First-principles data

Al2SeS, sheet; PBE+D3; ionization potential 6.0 eV
LaTiNO₂ [Pmma], at 5 GPa; r²SCAN; longest O–neighbour distance in the first coordination sphere 2.056 Å; relative volume variation -2.431 %
TbFe₄Al₈ [I4/mmm]; PBE; unit-cell parameter a 8.707 Å; cell length c 5.023 Å
FePdB₂ [I4̄m2]; PBEsol; net magnetization 0.2 μB per atom
rock salt HfN [Fm3̄m]; PET-MAD-S 1.6 (machine-learned potential); formation energy -1.9 eV atom⁻¹; vs observed: formation enthalpy -374 kJ/mol (298 K)
ZrNb₂N₃ [P3̄m1]; optB88-vdW; V/N 11 Å³ per atom
Al2PAs [R3m]; PBE (remark: without LO-TO splitting); highest optical phonon frequency at Γ 408 cm⁻¹
AgZn [R-3m]; PBEsol; isotropic aggregate VP 4.027 km s⁻¹; aggregate shear-wave velocity VS 1.800 km s⁻¹; elastic Debye temperature θD 243.2 K; vs observed: AgZn (Pm-3m): Debye temperature 217 K (from the low-temperature heat capacity, on a polycrystal)